Computed values

1. Ga1 Hf2 Si1 (space group Amm2): phonons alone in r2SCAN, at 300 K electronic mean free path ℓ at room temperature calculated with r²SCAN 9.0 nm
2. CuBe2GaS4 (space group I-4), temperature: 300: DFT-HSE06 c-axis κ_l at room temperature obtained by solving the BTE at the HSE06 level 15.12 W/m·K
3. Ge1 O8 Sn3 (space group P3₂21): DFT-r2SCAN modulus of rigidity 5 GPa, E 15 GPa
4. In1 Li2 Pt1 (space group F-43m): r2SCAN, from the optical spectrum conduction-electron plasma energy 7.26 eV
5. ScP5O14 (space group Pnma): DFT-r2SCAN computed band gap 5.02 eV
6. spinel CdSc₂Se₄: r2SCAN+rVV10 incompressibility 67 GPa
7. Al1 Ga1 Mn1 (space group P4/nmm): r2SCAN, from the optical spectrum conduction-electron plasma energy 4.12 eV
8. (102) Ca1 Ge1 Sr1 surface (space group Pnma): DFT-r2SCAN surface formation energy 0.77 J/m2
9. ScHfPd6 (space group P4/mmm): DFT-r2SCAN formation energy from the elements -0.90 eV/atom
10. Ga4 O7 Sr1 (space group C2/c): r2SCAN+rVV10 volume 14.1 Å³ per atom; vs expt.: volume = 14.11 Å³/atom (diffraction)
11. Fe1 La3 O6 (space group Cmc2₁): r2SCAN+U volume 15.9 Å³ per atom
12. (001) B1 Pd5 surface (space group P2₁/c): DFT-r2SCAN surface formation energy 1.68 J/m2
13. Cu2 Ge1 S3 Te1 Zn1 (space group Cm): AMSET without the carriers' screening of phonons (r2SCAN's bands fitted to HSE06's, with spin-orbit coupling) μ_e (AMSET, 300 K) 621 cm2/V·s, maximum n-type power factor at room temperature (AMSET) 7.4 μW/(cm K²), n-type Seebeck coefficient S (10¹⁹ cm⁻³, 300 K, AMSET) -133 μV/K, peak dimensionless figure of merit for electron carriers at room temperature with an assumed phonon thermal conductivity κ_ph 0.17, AMSET electron mobility along the second-best axis at room temperature 617 cm2/V·s, 1/τ_POP (electrons, pure crystal, 300 K) 13.1 per ps
14. Cu2CdSiTe2Se2 (space group Fmm2): DFT-HSE06 computed min. direct gap 1.16 eV
15. As4 Cd1 Ga4 S1 (space group R3m), temperature: 300: DFT-r2SCAN lattice thermal conductivity along the c axis at room temperature (BTE, r2SCAN) 9.47 W/m·K
16. I3 O1 Sc2 (space group C2/m): r2SCAN+rVV10 incompressibility 21 GPa
17. Ge3 Y1 (space group Cmcm): DFT-r2SCAN theoretical density 6.15 g/cc, formation energy ΔE_cp relative to the most competing phases 41 meV atom⁻¹, density of states at the Fermi level 0.30 per eV per atom
18. (0001) Fe8 Ta1 Zr3 surface (space group R3m): DFT-r2SCAN surface formation energy 2.43 J/m2
19. (023) C2 In1 Ti4 surface (space group Cmcm): DFT-r2SCAN surface formation energy 1.90 J/m2
20. Bi1 O7 Sn2 Y1 (space group Imma): DD-RSH-CAM with spin-orbit coupling computed band gap 4.48 eV
21. Bi1 Mg3 Pd4 (space group R-3m): r2SCAN+rVV10 net magnetization 0.00 μ_B/atom
22. Ca1 Co1 La1 Nb1 O6 (space group Pc): DFT-r2SCAN modulus of rigidity 65 GPa, E 171 GPa
23. Mg1 Pd1 Tb1 (space group P-62m): DFT-r2SCAN ratio of the second-largest to the largest principal plasma energy 0.69, total solar absorptance of a smooth, flat surface 35 %, visible light transmittance of a film 10 nm thick 33 %, plasmonic quality factor −ε_1/ε_2 at 633 nm 0.54, reflectivity at 633 nm 63 %, polarization contrast in reflectance at 633 nm 1 points
24. cubic dititanium carbide: DFT-r2SCAN λ⟨ω²⟩ (r2SCAN, with any SOC correction) 312 meV², logarithmic average phonon frequency ω_log 32.2 meV
25. (013) Hf8 N1 Ni4 surface (space group Imma), nonmagnetic calculation: DFT-r2SCAN surface formation energy 2.22 J/m2
26. Si4 Y2 Zr3 (space group P4₁2₁2): DFT-r2SCAN modulus of rigidity 76 GPa, E 188 GPa
27. O3 Sr1 Zn2 (space group Cmc2₁), temperature: 300: Boltzmann equation in r2SCAN r²SCAN-calculated mean κ_ph at room temperature 4.37 W/m·K, smallest eigenvalue of the κ_L tensor at room temperature (r2SCAN-BTE) 3.42 W/m·K, lattice thermal conductivity anisotropy ratio κ_max/κ_min at room temperature (BTE, r2SCAN) 1.51, mean relative phonon linewidth at room temperature (BTE, r2SCAN) 2.36 %, off-diagonal share of the lattice thermal conductivity at room temperature from r2SCAN Boltzmann transport 5.83 %
28. As3 Se2 (space group R-3m): vdW-DF-cx net magnetization 0.00 μ_B/atom
29. CaOsO3 (space group Pnma): DFT-r2SCAN formation energy from the elements -1.96 eV/atom
30. Mo1 Ta1 Te4 (space group Pmn2₁): r2SCAN+rVV10 incompressibility 48 GPa
31. Ag1 Sc2 Si2 (space group P4/mbm): DFT-PBEsol modulus of rigidity 70 GPa, E 172 GPa
32. B20 manganese monosilicide: DFT-r2SCAN direction-averaged CLTE at room temperature (full QHA with r2SCAN) 9.8 ×10⁻⁶ K⁻¹, absolute ratio of negative- to positive-Grüneisen mode contributions to thermal expansion at room temperature, calculated with r²SCAN 0.00 %